Computed values

With DFT-PBEsol, we obtain for Sc₆O (P-31m) (-3% uniaxial strain along [0001]) (remark: without LO-TO splitting) a top zone-centre optical mode of 386 1/cm.
With DFT-r2SCAN, we obtain for TiSi₂C₃ (P6₃mc) (remark: without LO-TO splitting) a top zone-centre optical mode of 874 1/cm.
With DFT-r2SCAN, we obtain for K₂CaMgF₆ (Fm-3m) (remark: without LO-TO splitting) a top zone-centre optical mode of 509 1/cm.
Calculations on Hf2ZrGeO8 (I-4) with PBEsol0 (remark: without LO-TO splitting) yield a top zone-centre optical mode of 792 1/cm.
With DFT-PBEsol, we obtain for Co6ZnGaPb4 (P6/mmm) (remark: without LO-TO splitting) a top zone-centre optical mode of 254 1/cm.
In experiments on MgV2O6 (C2/m), the highest zone-centre phonon is 925 cm⁻¹ (powder, Raman). Calculations on MgV₂O₆ (Amm2) with DFT-r2SCAN (remark: without LO-TO splitting) yield a top zone-centre optical mode of 1077 1/cm.
Calculations on 1T-TaSe₂ with r²SCAN+D3(BJ) (remark: without LO-TO splitting) yield a top zone-centre optical mode of 269 1/cm.
With DFT-r2SCAN, we obtain for Ag2Al2STeSe2 (C2) (-1% biaxial strain in the (001) plane) (remark: without LO-TO splitting) a top zone-centre optical mode of 419 1/cm.
With DFT-r2SCAN, we obtain for CrTiSi2C4 (P3m1) (remark: without LO-TO splitting) a top zone-centre optical mode of 828 1/cm.
Calculations on TiSO (P21212) with r²SCAN+rVV10 (remark: without LO-TO splitting) yield a top zone-centre optical mode of 591 1/cm.
With DFT-PBEsol, we obtain for KCa₂InBr₆ (R3) (remark: without LO-TO splitting) a top zone-centre optical mode of 199 1/cm.
With WC, we obtain for HfAuGa (F-43m) (remark: without LO-TO splitting) a top zone-centre optical mode of 174 1/cm.